Calculations on KY(TeO₃)₂ (Pnma) (on the r2SCAN structure) with LC-ωPBE yield a calculated VBM–CBM gap of 9.33 eV.
Calculations on chalcopyrite AgFeSe₂ with DFT (LDA) (remark: in its own antiferromagnetic order) yield a magnetic moment of 0.00 μB per atom.
With DFT (PBE), we obtain for ZrAu₂ (I4/mmm) a volume per atom of 19.1 Å3/atom.
With DFT (PBEsol), we obtain for K₂Ce(PO₄)₂ (I4₁/amd) a ΔHf of -2.64 eV per atom.
Calculations on β-Bi₂Mo₂O₉ with PET-OMAD, harmonic, on a structure that the potential relaxed and DFT didn't (remark: without LO-TO splitting) yield an ω_max(Γ) of 895 cm^-1.
With r²SCAN+D4, we obtain for X2-Y₂SiO₅ a ΔHf of -3.70 eV per atom. In experiments on it, the formation enthalpy is -2868 kJ/mol, or -3.716 eV/atom (high-temperature drop solution calorimetry).
Calculations on Ti₂InC (P6₃/mmc) with PBE0 yield a length of lattice vector a of 3.114 Å and a c-axis length of 14.116 Å. As measured, it has a = 3.13, c = 14.06 Å (MAX phase).
Calculations on CdCl2-type NiCl₂ (R3̄m) with B3LYP (remark: it relaxed far from the starting structure) yield a calculated VBM–CBM gap of 4.14 eV. In the lab, it shows a band gap of 4.7 eV (single crystal, 100 K, photoconductivity).